Simulation summary

We ran EAM (force field) on monoclinic CoPt2Ni8 (#12) (-1% biaxial strain in the (010) plane) and found that its volume is 11.3 Å^3/atom. When ZnLa2C2 (I4/mmm) is calculated with OFR2, the volume is 19.3 Å^3/atom. When W2ZrPd4Ge2Si2 (Immm) is calculated with DFT-PBEsol, the volume is 15.2 Å^3/atom. We ran DFT-r2SCAN on TiW2Al6 (C222) (at 6 GPa) and found that its volume is 15.0 Å^3/atom. We ran PET-MAD-S 1.6+D3(BJ) (machine-learned potential) on monoclinic NaTaI6 (#12) (+2% biaxial strain in the (010) plane) and found that its volume is 39.0 Å^3/atom. We ran MS0 on CsRbBr2Cl4 (R-3m) and found that its volume is 33.2 Å^3/atom. When rhombohedral VPt2Al4 (#166) (+1% uniaxial strain along [1-100]) is calculated with DFT-r2SCAN (remark: not the ground state), the volume is 15.5 Å^3/atom. When BaSr2S3 (C2/m) is calculated with DFT-HSE06, the volume is 29.3 Å^3/atom. We ran GFN1-xTB (tight binding) on trigonal NbW2S4Se2 (#164) and found that its volume is 16.5 Å^3/atom. When orthorhombic La2YBiO4Te2 (#38) (-1% uniaxial strain along [010]) is calculated with MACE-MPA-0 (machine-learned potential), the volume is 21.1 Å^3/atom. As measured, C12H6N2O2S2 (P21/c) at ambient pressure has a volume of 11.47 Å³/atom (171 K, diffraction). We ran rVV10 on C12H6N2O2S2 (P21/c) (at 6 GPa) and found that its volume is 9.2 Å^3/atom. When monoclinic ZrWS4 (#10) is calculated with rev-vdW-DF2, the volume is 19.5 Å^3/atom. Experimentally, unstrained SnO (P4/nmm) has a volume of 17.48 Å³/atom (diffraction). When romarchite (tin monoxide) (+1.2% uniaxial strain along [110]) is calculated with DFT (LDA), the volume is 16.8 Å^3/atom. When hexagonal BaNiS3 (#194) is calculated with HISS, the volume is 21.5 Å^3/atom. We ran CHGNet 0.3.0 (machine-learned potential) on orthorhombic GdY3Cu2O8 (#38) (+2% uniaxial strain along [010]) and found that its volume is 12.9 Å^3/atom. When Y2ScAlO6 (R-3) (-0.8% uniaxial strain along [0001]) is calculated with SevenNet-l3i5 (machine-learned potential), the volume is 11.6 Å^3/atom. We ran TM on trigonal Ru2Mn (#164) (remark: not the ground state) and found that its volume is 13.3 Å^3/atom. When MoSeTe (Cm) is calculated with rev-vdW-DF2, the volume is 23.0 Å^3/atom. We ran r2SCAN+D3(BJ) on HfTe2I2 (P-1) and found that its volume is 35.2 Å^3/atom. When orthorhombic Co5Al7 (#38) is calculated with DFT-PBEsol, the volume is 12.5 Å^3/atom. As measured, Bi2S3 (Pnma) has a volume of 25.36 Å³/atom (diffraction). We ran DFT-PBEsol on tetragonal bismuth sulfide (#114) and found that its volume is 27.4 Å^3/atom. When tetragonal BaAl2ZrO6 (#123) (at 5 GPa) is calculated with DFT-r2SCAN, the volume is 10.2 Å^3/atom. When hexagonal La5Sb3 (#193) is calculated with SevenNet-0 (machine-learned potential), the volume is 33.1 Å^3/atom. When monoclinic Ag2HgSnSTe3 (#8) (-1.6% biaxial strain in the (010) plane) is calculated with PET-OMat-S (machine-learned potential), the volume is 31.7 Å^3/atom.